Calculated properties

crystal, space group, case, method, remark, result, experimental value
monoclinic SnPtSeS2, C2/m, -2.25% biaxial strain in the (010) plane, r²SCAN+rVV10, -, theoretical smallest direct gap 1.399 eV, -
tetragonal ZrBaN2, P4/nmm, at 12 GPa, r²SCAN, without LO-TO splitting, top optical phonon 767 cm⁻¹, -
hexagonal In3Ni2ZnMg3, P-62m, -, MACE-MPA-0 (machine-learned potential), -, volume 18.1 Å³ per atom, -
Li2IrIn, F-43m, -, HSE12, -, volume 15.3 Å³ per atom, Li2IrIn (Fm-3m): volume 17.01 Å³/atom (diffraction)
orthorhombic ordered Zn0.75Cd0.25Se, Amm2, -, GGA-PBEsol, -, lowest optical phonon at the zone centre (negative if imaginary) 17.32 cm⁻¹, -
rhombohedral PtN2O2, R-3m, at 3 GPa, LDA, -, lowest optical phonon at the zone centre (negative if imaginary) 110.9 cm⁻¹, -
tetragonal Mg3Pt2Rh, P4/mmm, -, HSE, -, lowest optical phonon at the zone centre (negative if imaginary) 85.89 cm⁻¹, -
scheelite-type zirconium(IV) silicate, -, at 10 GPa, SCAN+rVV10, -, volume 9.4 Å³ per atom, ZrSiO4 (I41/a) at ambient pressure: volume 10.09 Å³/atom (diffraction)
orthorhombic CuIrZr, Cmcm, at 5 GPa, GGA-PBEsol, -, lowest optical phonon at the zone centre (negative if imaginary) 94.27 cm⁻¹, -
tetragonal Au3Hf2Mg, P4/mmm, -, GGA-PBEsol, -, volume 18.3 Å³ per atom, -
tetragonal CdNa2GeS4, I-4, -, SCAN, -, energy of formation -0.93 eV per atom, -
HfTi3Ga2N2, P3m1, on the lattice of HfV3Ga2N2, r²SCAN, -, density of states within about 0.2 eV of the Fermi level 0.324 states/eV per atom, -
rhombohedral ordered Cd0.6Hg0.4S, R3m, -1% uniaxial strain along [0001], MS0, -, "energy relative to the unstrained cell 0.671 meV/atom; uniaxial stress, positive in tension -0.653 GPa", -
Zn7P, Fm-3m, on the lattice of Cu7P, MS2, -, density of states within about 0.2 eV of the Fermi level 0.259 states/eV per atom, -
cubic Cu3SbS4, P-43m, -1.2% uniaxial strain along [111], PET-OMat-S (machine-learned potential), -, "energy relative to the unstrained cell 0.659 meV/atom; uniaxial stress, positive in tension -0.894 GPa", -
rhombohedral ZnPdLu2O6, R-3, -, r²SCAN, -, hole mass (harmonic mean over directions) 1.647 m_e; highest zone-centre vibration of the computed cell 633.9 cm⁻¹, -
rhombohedral Pb3SnO6, R3, -, GGA-PBEsol, -, density 7.731 g/cm³; mean distance to the nearest neighbour 2.164 Å; lattice constant a 5.644 Å; mean distance from Pb to its 3 nearest neighbours 2.207 Å; mean distance from Sn to its 3 nearest neighbours 2.132 Å, -
tetragonal ordered SrMgSi0.5Ge0.5, P4mm, -0.75% uniaxial strain along [110], PET-OMAD-S (machine-learned potential), without LO-TO splitting, top optical phonon 285 cm⁻¹, -
hexagonal YRbS2, P63/mmc, +2.25% biaxial strain in the (10-10) plane, r²SCAN50+SOC, -, volume 27.9 Å³ per atom, "unstrained YRbS2 (R-3m): volume 26.95 Å³/atom (302 K, diffraction)"
rhombohedral BiSrBaBr, R-3m, -, PET-MAD-S 1.6 (machine-learned potential), -, elastic constant C44 17.04 GPa; highest zone-centre vibration of the computed cell 133.0 cm⁻¹; Poisson's ratio (Hill average) 0.297; longitudinal speed of sound in a polycrystal 2.834 km/s; transverse speed of sound in a polycrystal 1.523 km/s; elastic Debye temperature 145.3 K, -
hexagonal diamond elemental silicon, -, -0.75% biaxial strain in the (0001) plane, EDIP (force field), -, lowest optical phonon at the zone centre (negative if imaginary) 188.3 cm⁻¹, -
Sr2CP2BrI, Cm, -, LDA, -, hole mass (harmonic mean over directions) 0.628 m_e, -
Cd4HgTe5, I-4, -, Stillinger-Weber (force field), -, elastic constant C44 22.24 GPa; Poisson's ratio (Hill average) 0.308; longitudinal speed of sound in a polycrystal 3.273 km/s; transverse speed of sound in a polycrystal 1.724 km/s; elastic Debye temperature 177.2 K, -
cubic GaFe, Pm-3m, -, WC+SOC, -, mean Fermi velocity 2.453 10⁵ m/s; largest spin moment on one atom 0.783 μB, -
BaSrAg2P2, P-3m1, -3.6% biaxial strain in the (0001) plane, N12, -, "energy relative to the unstrained cell 33.03 meV/atom; mean in-plane stress, positive in tension -6.531 GPa", -
hexagonal Ga2Rh3Sr, P6/mmm, -, PET-OMat-S (machine-learned potential), without LO-TO splitting, top optical phonon 263 cm⁻¹, -
InAl2BP4, P3m1, -, TM, -, volume 19.2 Å³ per atom, -
D022 titanium trialuminide, -, -, r²SCAN, -, resistivity from phonons at 300 K (in the basal plane) 9.253 μΩ cm; resistivity from phonons at 300 K (along c) 10.08 μΩ cm; electron-phonon coupling constant λ 0.169; electrons' mean free path at 300 K 16.01 nm, "TiAl3 (I4/mmm): resistivity 20 μΩ cm (film, approximate value)"
tetragonal Pd2PtHf, P4/mmm, -, vdW-DF2, -, density of states within about 0.2 eV of the Fermi level 0.435 states/eV per atom; mean Fermi velocity 2.286 10⁵ m/s; shear modulus (Hill average) 61.83 GPa; Young's modulus (Hill average) 163.5 GPa; elastic constant C11 216.7 GPa; elastic constant C12 146.3 GPa, -
orthorhombic Rh3Fe2MnZr6, Cmmm, -, MACE-MPA-0 (machine-learned potential), -, volume 16.9 Å³ per atom, -
monoclinic AlGa2P2Sb, Cm, -, r²SCAN, -, density 4.229 g/cm³; mean distance to the nearest neighbour 2.408 Å; lattice constant a 13.31 Å; lattice constant b 4.018 Å; lattice constant c 5.678 Å; β of the conventional cell 115.1 °, -
hexagonal ZnBaGe, P63/mmc, on the lattice of CaZnGe, GGA-PBEsol, -, lowest optical phonon at the zone centre (negative if imaginary) -45.30 cm⁻¹, -